Simulation summary

* zinc-blende GaSb (F-43m), (110) surface, 10.8 Å film: PET-MAD-S 1.6 (machine-learned potential) γ_surf 0.58 J m-2
* rhombohedral ZrSiC2 (R3m), ε_biaxial = +3.6%, strain plane (0001) in the ordered-cell basis: mBJ theoretical largest E_g near the Fermi energy 1.774 eV, theoretical highest occupied to lowest unoccupied eigenvalue gap 1.774 eV
* AlIn3S6 (R3), Pb substituting for Al, 1 in 4: PBE+D3 (remark: doubtful: the moment doesn't fit the electron count, so bands are partly filled on this k-mesh) net spin magnetic moment per cell 0.794 μ_B, maximum site-projected spin moment 0.109 μ_B
* rock-salt lead(II) selenide(001) surface, film thickness 18.3 Å: DFT-PBE ionisation energy 4.26 eV
* C15 V2Zr, neutral missing zirconium atom, cell size N_atoms = 24: DFT-PBE mean density of states in a window of roughly ±0.4 eV centred on E_F 1.460 states/eV per atom
* rhombohedral Al2AsSb(11-20) surface (R3m), film thickness 10.5 Å: DFT-PBEsol electron affinity χ 4.57 eV
* monoclinic Ge3Si3N8 (C2), neutral missing silicon atom (site 1 of 2), 28-site supercell, all Δμ = 0 relative to the elemental phases: PET-OMat-S (machine-learned potential) formation energy 10.11 eV
* trigonal In3PAs2 (P3m1), neutral missing phosphorus atom, 24-site supercell, all Δμ = 0 relative to the elemental phases: MACE-MPA-0 (machine-learned potential) formation energy 1.78 eV
* β1-ZnNi(110) surface, film thickness 11.5 Å: DFT-PBEsol work function φ 4.61 eV
* PtPdGeSi (Pmn21), (100) surface, 3.6 Å film: DFT-PBEsol mean nearest-neighbour distance 2.413 Å, film thickness t from the outermost nuclear positions 2.880 Å, min. internuclear distance 2.373 Å
* zinc-blende cadmium sulphide (F-43m): PBE+U atomic volume 26.1 Å3/atom [observed: volume 24.81 Å³/atom (diffraction)]
* FeCo (R-3m): DFT-PBE maximum site-projected spin moment 2.750 μ_B [observed: FeCo (Pm-3m): ordered moment 2.9 μB (for Fe, ordered alloy, neutron diffraction and magnetometer)]